First-principles data

Within HSE, AlSb (aluminium antimonide) (space group P4_2/mnm) is found to have a formation enthalpy of -0.21 eV per atom. Experiment gives AlSb (F-43m) a formation enthalpy of -50.4 kJ/mol.

Cu3AuLi16 (space group I4/m) was studied in GGA-PBEsol, where its formation enthalpy equals -0.04 eV per atom.

Within GW (G₀W₀@r²SCAN), a neutral magnesium self-interstitial (Mg_i) in MgPb3SnS5 (space group Cm) (calculated in a cell of 30 atoms) is found to have a calculated largest spacing between adjacent energy levels near the Fermi level of 0.901 eV and a calculated occupied-unoccupied gap of 0.901 eV.

Within PBEsol+SOC, Sc2TiVO6 (space group R3) (remark: not the ground state) is found to have a highest spin moment of any atom of 2.187 μB and a largest single-atom μ_orb (magnitude) of 0.035 μB.

Ca6La3Al2GaN3 (space group C2/m) was studied in r²SCAN, where its bulk modulus B_0 equals 57 GPa.

Cd3Hg2Te5 (space group Imm2) was studied in GGA-PBEsol, where its formation enthalpy equals -0.28 eV per atom.

Within GGA-PBEsol, a neutral oxygen monovacancy (v_O) (site 3 of 4) in ScAgV2O7 (space group C2) (33-atom cell, chemical potentials of the pure elements) is found to have a formation energy E_f of 4.37 eV.

Co5Pt2Ni (space group R3m) was studied in PET-OMat-S (machine-learned potential), where its elastic modulus C44 equals 60.79 GPa and its Poisson's ratio (Hill) equals 0.317.